{"compound": "rock salt PbTe", "space_group": "Fm-3m, no. 225", "method": "HSE06", "isotropic shear modulus [GPa]": 26.9, "polycrystalline elastic modulus E [GPa]": 66.5, "isotropic transverse contraction ratio": 0.237, "elastic stiffness coefficient c11 [GPa]": 116, "elastic stiffness coefficient c12 [GPa]": 5.3, "elastic stiffness coefficient c13 [GPa]": 5.3, "measured": "shear modulus = 22 GPa (cubic, 293 K, polycrystal average from single-crystal data), Young's modulus = 54.1 GPa (300 K, ultrasonic pulse-echo), Poisson's ratio = 0.26, C11 = 108 GPa (NaCl structure, single crystal, 298 K, ultrasonic), C12 = 7.64 GPa (altaite, 298 K)"}
{"compound": "ZrB12", "space_group": "Fm-3m, no. 225", "method": "HSEsol", "isotropic shear modulus [GPa]": 222, "polycrystalline elastic modulus E [GPa]": 514, "isotropic transverse contraction ratio": 0.158, "elastic stiffness coefficient c11 [GPa]": 465, "elastic stiffness coefficient c12 [GPa]": 143, "elastic stiffness coefficient c13 [GPa]": 143, "measured": "C11 = 443 GPa (low-temperature measurement), C12 = 129 GPa (low-temperature measurement)"}
{"compound": "hexagonal NiS", "method": "HSEsol", "isotropic shear modulus [GPa]": 58.0, "polycrystalline elastic modulus E [GPa]": 150, "isotropic transverse contraction ratio": 0.291, "elastic stiffness coefficient c11 [GPa]": 205, "elastic stiffness coefficient c12 [GPa]": 83.8, "elastic stiffness coefficient c13 [GPa]": 76.6}
{"compound": "rock salt LaS", "space_group": "Fm-3m, no. 225", "method": "RPBE", "isotropic shear modulus [GPa]": 37.7, "polycrystalline elastic modulus E [GPa]": 96.7, "isotropic transverse contraction ratio": 0.283, "elastic stiffness coefficient c11 [GPa]": 174, "elastic stiffness coefficient c12 [GPa]": 24.5, "elastic stiffness coefficient c13 [GPa]": 24.5}
{"compound": "NbIr", "space_group": "P4/mmm, no. 123", "method": "r2SCAN+rVV10", "isotropic shear modulus [GPa]": 113, "polycrystalline elastic modulus E [GPa]": 300, "isotropic transverse contraction ratio": 0.323, "elastic stiffness coefficient c11 [GPa]": 466, "elastic stiffness coefficient c12 [GPa]": 155, "elastic stiffness coefficient c13 [GPa]": 208, "measured": "Young's modulus = 268 GPa (L1_0)"}
{"compound": "Cs2HgCl4", "space_group": "Pnma, no. 62", "method": "vdW-DF3-opt2", "isotropic shear modulus [GPa]": 3.83, "polycrystalline elastic modulus E [GPa]": 10.5, "isotropic transverse contraction ratio": 0.367, "elastic stiffness coefficient c11 [GPa]": 36.0, "elastic stiffness coefficient c12 [GPa]": 9.1, "elastic stiffness coefficient c13 [GPa]": 7.7}
{"compound": "hexagonal La2O3", "space_group": "P-3m1, no. 164", "method": "PBEsol", "isotropic shear modulus [GPa]": 43.8, "polycrystalline elastic modulus E [GPa]": 118, "isotropic transverse contraction ratio": 0.341, "elastic stiffness coefficient c11 [GPa]": 216, "elastic stiffness coefficient c12 [GPa]": 131, "elastic stiffness coefficient c13 [GPa]": 86.5}
{"compound": "defect stannite HgIn2Te4", "method": "RPBE", "isotropic shear modulus [GPa]": 10.7, "polycrystalline elastic modulus E [GPa]": 26.6, "isotropic transverse contraction ratio": 0.238, "elastic stiffness coefficient c11 [GPa]": 27.3, "elastic stiffness coefficient c12 [GPa]": 15.7, "elastic stiffness coefficient c13 [GPa]": 10.7, "measured": "C11 = 43.1 GPa (defect stannite, single crystal, ultrasonic pulse superposition), C12 = 25.4 GPa (defect stannite, single crystal, ultrasonic pulse superposition), C13 = 21.8 GPa (defect stannite, single crystal, ultrasonic pulse superposition)"}
{"compound": "YbAs", "space_group": "Fm-3m", "method": "RPBE", "isotropic shear modulus [GPa]": 26.0, "polycrystalline elastic modulus E [GPa]": 66.9, "isotropic transverse contraction ratio": 0.286, "elastic stiffness coefficient c11 [GPa]": 125, "elastic stiffness coefficient c12 [GPa]": 15.7, "elastic stiffness coefficient c13 [GPa]": 15.7, "measured": "C11 = 250.5 GPa (NaCl structure, single crystal, Brillouin scattering), C12 = 147.8 GPa (NaCl structure, single crystal, Brillouin scattering)"}
{"compound": "alunite (KAl3(SO4)2(OH)6)", "method": "LDA", "isotropic shear modulus [GPa]": 61.1, "polycrystalline elastic modulus E [GPa]": 146, "isotropic transverse contraction ratio": 0.196, "elastic stiffness coefficient c11 [GPa]": 213, "elastic stiffness coefficient c12 [GPa]": 57.9, "elastic stiffness coefficient c13 [GPa]": 37.8}
{"compound": "hcp Hf", "space_group": "P63/mmc", "method": "vdW-DF3-opt2", "isotropic shear modulus [GPa]": 54.9, "polycrystalline elastic modulus E [GPa]": 142, "isotropic transverse contraction ratio": 0.293, "elastic stiffness coefficient c11 [GPa]": 188, "elastic stiffness coefficient c12 [GPa]": 74.8, "elastic stiffness coefficient c13 [GPa]": 74.6, "measured": "shear modulus = 55.8 GPa (hcp), Young's modulus = 141 GPa (97.0 wt% Hf, 2.8 wt% Zr), Poisson's ratio = 0.26 (293 K), C11 = 188.1 GPa (hexagonal, single crystal, 298 K), C12 = 77.2 GPa (single crystal, 300 K), C13 = 66.1 GPa (hcp, single crystal, 298 K, contains 4.1 mass% Zr)"}
{"compound": "Ti3AlC2", "space_group": "P6_3/mmc, no. 194", "method": "optB86b-vdW", "isotropic shear modulus [GPa]": 131, "polycrystalline elastic modulus E [GPa]": 309, "isotropic transverse contraction ratio": 0.184, "elastic stiffness coefficient c11 [GPa]": 363, "elastic stiffness coefficient c12 [GPa]": 78.4, "elastic stiffness coefficient c13 [GPa]": 73.1, "measured": "shear modulus = 124 GPa, Young's modulus = 289 GPa (MAX phase), Poisson's ratio = 0.2 (295 K, pulse-echo ultrasound)"}
{"compound": "diamond (C)", "method": "SCAN", "isotropic shear modulus [GPa]": 558, "polycrystalline elastic modulus E [GPa]": 1197, "isotropic transverse contraction ratio": 0.0724, "elastic stiffness coefficient c11 [GPa]": 1137, "elastic stiffness coefficient c12 [GPa]": 131, "elastic stiffness coefficient c13 [GPa]": 131, "measured": "shear modulus = 535.7 GPa (diamond), Young's modulus = 1000 GPa (diamond), Poisson's ratio = 0.068 (diamond, from Voigt-averaged single-crystal constants), C11 = 1076 GPa (diamond, single crystal, 293 K, ultrasonic), C12 = 125 GPa (cubic, single crystal)"}
{"compound": "rock salt NbC", "space_group": "Fm-3m, no. 225", "method": "HSE06+D3", "isotropic shear modulus [GPa]": 251, "polycrystalline elastic modulus E [GPa]": 610, "isotropic transverse contraction ratio": 0.213, "elastic stiffness coefficient c11 [GPa]": 816, "elastic stiffness coefficient c12 [GPa]": 123, "elastic stiffness coefficient c13 [GPa]": 123, "measured": "shear modulus = 188 GPa (B1, 300 K), Young's modulus = 580 GPa, Poisson's ratio = 0.229, C11 = 620 GPa (rock salt, single crystal), C12 = 200 GPa (rock salt, single crystal)"}
{"compound": "cubic SrCl2", "method": "optB88-vdW", "isotropic shear modulus [GPa]": 14.3, "polycrystalline elastic modulus E [GPa]": 38.3, "isotropic transverse contraction ratio": 0.334, "elastic stiffness coefficient c11 [GPa]": 74.2, "elastic stiffness coefficient c12 [GPa]": 20.7, "elastic stiffness coefficient c13 [GPa]": 20.7, "measured": "shear modulus = 14.34 GPa (fluorite, single crystal, 300 K, isotropic Hill average from single-crystal elastic constants, ultrasonic pulse), Poisson's ratio = 0.313 (fluorite, 300 K, Hill average of single-crystal constants, pulse ultrasonic elastic constants), C11 = 70.2 GPa (195 K, ultrasonic pulse echo), C12 = 16.4 GPa"}
{"compound": "B2 TiCo", "method": "rev-vdW-DF2", "isotropic shear modulus [GPa]": 59.9, "polycrystalline elastic modulus E [GPa]": 161, "isotropic transverse contraction ratio": 0.343, "elastic stiffness coefficient c11 [GPa]": 244, "elastic stiffness coefficient c12 [GPa]": 134, "elastic stiffness coefficient c13 [GPa]": 134, "measured": "shear modulus = 54 GPa, Young's modulus = 143 GPa, C11 = 203 GPa (rectangular parallelepiped resonance), C12 = 129 GPa (rectangular parallelepiped resonance)"}
{"compound": "1T-TiSe2", "method": "AM05", "isotropic shear modulus [GPa]": 16.4, "polycrystalline elastic modulus E [GPa]": 38.2, "isotropic transverse contraction ratio": 0.164, "elastic stiffness coefficient c11 [GPa]": 102, "elastic stiffness coefficient c12 [GPa]": 20.8, "elastic stiffness coefficient c13 [GPa]": 2.4, "measured": "C11 = 120 GPa, C12 = 42 GPa (trigonal, single crystal, inelastic neutron scattering)"}
{"compound": "LiI", "space_group": "Fm-3m, no. 225", "method": "revPBE", "isotropic shear modulus [GPa]": 10.3, "polycrystalline elastic modulus E [GPa]": 25.6, "isotropic transverse contraction ratio": 0.247, "elastic stiffness coefficient c11 [GPa]": 26.4, "elastic stiffness coefficient c12 [GPa]": 12.2, "elastic stiffness coefficient c13 [GPa]": 12.2, "measured": "shear modulus = 10.89 GPa (rock salt, single crystal, 295 K, Hill average of single-crystal constants, ultrasonic pulse), Young's modulus = 27.45 GPa (NaCl structure, polycrystal, 298 K, Voigt-Reuss-Hill average of single-crystal constants, from single-crystal elastic constants), Poisson's ratio = 0.261 (rock salt, single crystal, 295 K, Hill average of single-crystal constants, ultrasonic pulse), C11 = 28.5 GPa (NaCl type, 298 K, adiabatic), C12 = 14 GPa (rock salt, single crystal)"}
{"compound": "H-phase Ti2AlN", "method": "SCAN", "isotropic shear modulus [GPa]": 130, "polycrystalline elastic modulus E [GPa]": 310, "isotropic transverse contraction ratio": 0.192, "elastic stiffness coefficient c11 [GPa]": 342, "elastic stiffness coefficient c12 [GPa]": 72.8, "elastic stiffness coefficient c13 [GPa]": 94.5, "measured": "shear modulus = 120 GPa (speed of sound), Young's modulus = 285 GPa (polycrystal, resonant ultrasound spectroscopy), Poisson's ratio = 0.238 (ultrasonic pulse echo)"}
{"compound": "cubic NaClO3", "method": "r2SCAN+D3", "isotropic shear modulus [GPa]": 16.6, "polycrystalline elastic modulus E [GPa]": 42.9, "isotropic transverse contraction ratio": 0.288, "elastic stiffness coefficient c11 [GPa]": 64.4, "elastic stiffness coefficient c12 [GPa]": 18.3, "elastic stiffness coefficient c13 [GPa]": 18.3, "measured": "shear modulus = 13.8 GPa (cubic, 298 K, Hill average of single-crystal constants, ultrasonic pulse), Poisson's ratio = 0.271 (cubic, 298 K, Hill average of single-crystal constants, ultrasonic pulse), C11 = 49.9 GPa (single crystal, 293 K, ultrasonic), C12 = 14.2 GPa (cubic, single crystal, 298 K)"}
{"compound": "magnesite (MgCO3)", "space_group": "R-3c", "method": "r2SCAN+D3", "isotropic shear modulus [GPa]": 73.8, "polycrystalline elastic modulus E [GPa]": 184, "isotropic transverse contraction ratio": 0.245, "elastic stiffness coefficient c11 [GPa]": 275, "elastic stiffness coefficient c12 [GPa]": 77.4, "elastic stiffness coefficient c13 [GPa]": 62.9, "measured": "shear modulus = 68 GPa (Voigt-Reuss-Hill average of ultrasonic constants), Young's modulus = 169.7 GPa (magnesite), Poisson's ratio = 0.247 (magnesite), C11 = 259 GPa (magnesite), C12 = 75.6 GPa (magnesite, 298 K), C13 = 58.8 GPa (ultrasonic)"}
{"compound": "α-Fe2O3", "method": "vdW-DF3-opt2", "isotropic shear modulus [GPa]": 74.8, "polycrystalline elastic modulus E [GPa]": 196, "isotropic transverse contraction ratio": 0.313, "elastic stiffness coefficient c11 [GPa]": 288, "elastic stiffness coefficient c12 [GPa]": 132, "elastic stiffness coefficient c13 [GPa]": 116, "measured": "shear modulus = 91 GPa (hematite, 298 K), Young's modulus = 275 GPa (hematite), Poisson's ratio = 0.27 (hematite, approximate), C11 = 355.9 GPa (single crystal, 298 K, ultrasonic)"}
{"compound": "apatite Ca5(PO4)3F", "method": "PBE0", "isotropic shear modulus [GPa]": 42.2, "polycrystalline elastic modulus E [GPa]": 109, "isotropic transverse contraction ratio": 0.293, "elastic stiffness coefficient c11 [GPa]": 140, "elastic stiffness coefficient c12 [GPa]": 40.9, "elastic stiffness coefficient c13 [GPa]": 66.0, "measured": "shear modulus = 46.4 GPa (fluorapatite, mineral, ultrasonic), Young's modulus = 120 GPa (single crystal), Poisson's ratio = 0.27 (fluorapatite), C11 = 150.5 GPa (fluoroapatite, single crystal), C12 = 44.5 GPa (fluorapatite, single crystal, 298 K), C13 = 57.5 GPa (fluorapatite, single crystal, 298 K, natural crystal, ultrasonic pulse superposition)"}
{"compound": "ScAlO3 perovskite", "method": "HSEsol", "isotropic shear modulus [GPa]": 137, "polycrystalline elastic modulus E [GPa]": 345, "isotropic transverse contraction ratio": 0.260, "elastic stiffness coefficient c11 [GPa]": 485, "elastic stiffness coefficient c12 [GPa]": 167, "elastic stiffness coefficient c13 [GPa]": 149, "measured": "shear modulus = 140 GPa (perovskite, isotropic aggregate value)"}
{"compound": "L12 Ni3Al", "method": "r2SCAN0", "isotropic shear modulus [GPa]": 66.9, "polycrystalline elastic modulus E [GPa]": 180, "isotropic transverse contraction ratio": 0.344, "elastic stiffness coefficient c11 [GPa]": 215, "elastic stiffness coefficient c12 [GPa]": 180, "elastic stiffness coefficient c13 [GPa]": 180, "measured": "shear modulus = 77 GPa (γ', polycrystalline average), Young's modulus = 200 GPa, Poisson's ratio = 0.308 (γ', polycrystalline average), C11 = 224.3 GPa (cubic, single crystal), C12 = 148 GPa (γ')"}
{"compound": "rock salt CsF", "space_group": "Fm-3m, no. 225", "method": "r2SCAN+D3", "isotropic shear modulus [GPa]": 11.0, "polycrystalline elastic modulus E [GPa]": 29.1, "isotropic transverse contraction ratio": 0.322, "elastic stiffness coefficient c11 [GPa]": 54.9, "elastic stiffness coefficient c12 [GPa]": 13.5, "elastic stiffness coefficient c13 [GPa]": 13.5, "measured": "shear modulus = 9.61 GPa (NaCl structure, polycrystal, 298 K, Voigt-Reuss-Hill average of single-crystal constants, from single-crystal elastic constants), Young's modulus = 25.41 GPa (NaCl structure, polycrystal, 298 K, Voigt-Reuss-Hill average of single-crystal constants, from single-crystal elastic constants), Poisson's ratio = 0.318 (Voigt-Reuss-Hill average of Haussühl's measured elastic constants), C11 = 44.06 GPa (NaCl structure), C12 = 13.8 GPa (NaCl structure)"}
{"compound": "LaPdBi", "space_group": "F-43m, no. 216", "method": "AM05", "isotropic shear modulus [GPa]": 36.3, "polycrystalline elastic modulus E [GPa]": 94.4, "isotropic transverse contraction ratio": 0.299, "elastic stiffness coefficient c11 [GPa]": 139, "elastic stiffness coefficient c12 [GPa]": 47.6, "elastic stiffness coefficient c13 [GPa]": 47.6, "measured": "Young's modulus = 83 GPa (half-Heusler, polycrystal, PEM)"}
{"compound": "AlB2-type ScB2", "space_group": "P6/mmm", "method": "r2SCAN+D4", "isotropic shear modulus [GPa]": 210, "polycrystalline elastic modulus E [GPa]": 467, "isotropic transverse contraction ratio": 0.112, "elastic stiffness coefficient c11 [GPa]": 526, "elastic stiffness coefficient c12 [GPa]": 46.9, "elastic stiffness coefficient c13 [GPa]": 65.8, "measured": "Young's modulus = 480 GPa (experiment quoted from Levchenko et al.)"}
{"compound": "Cr2O3", "space_group": "R-3c", "method": "HSEsol", "isotropic shear modulus [GPa]": 129, "polycrystalline elastic modulus E [GPa]": 330, "isotropic transverse contraction ratio": 0.284, "elastic stiffness coefficient c11 [GPa]": 399, "elastic stiffness coefficient c12 [GPa]": 169, "elastic stiffness coefficient c13 [GPa]": 192, "measured": "shear modulus = 130 GPa (α-alumina structure, polycrystal, 300 K), Young's modulus = 314 GPa (experimental value quoted through Pina et al.), Poisson's ratio = 0.276 (α-Al2O3 type (trigonal), single crystal, 293 K, Hill average, ultrasonic pulse), C11 = 374 GPa (single crystal), C12 = 148 GPa (single crystal), C13 = 175 GPa (single crystal)"}
{"compound": "YbAgGe", "space_group": "P-62m, no. 189", "method": "revPBE+D3", "isotropic shear modulus [GPa]": 39.7, "polycrystalline elastic modulus E [GPa]": 102, "isotropic transverse contraction ratio": 0.286, "elastic stiffness coefficient c11 [GPa]": 121, "elastic stiffness coefficient c12 [GPa]": 46.8, "elastic stiffness coefficient c13 [GPa]": 67.4, "measured": "C11 = 61.8 GPa (hexagonal, single crystal, 4.2 K, zero field, ultrasonic phase comparison)"}
{"compound": "CeCu2Si2", "space_group": "I4/mmm, no. 139", "method": "revPBE", "isotropic shear modulus [GPa]": 71.9, "polycrystalline elastic modulus E [GPa]": 176, "isotropic transverse contraction ratio": 0.226, "elastic stiffness coefficient c11 [GPa]": 198, "elastic stiffness coefficient c12 [GPa]": 45.4, "elastic stiffness coefficient c13 [GPa]": 74.6}
{"compound": "Mg3Al2Si3O12", "space_group": "Ia-3d", "method": "r²SCAN", "isotropic shear modulus [GPa]": 93.8, "elastic stiffness coefficient c44 [GPa]": 92.9, "elastic stiffness coefficient c66 [GPa]": 92.9, "measured": "shear modulus = 92 GPa (pyrope, garnet, single crystal, 298 K), C44 = 92 GPa (pyrope, single crystal, 298 K, adiabatic)"}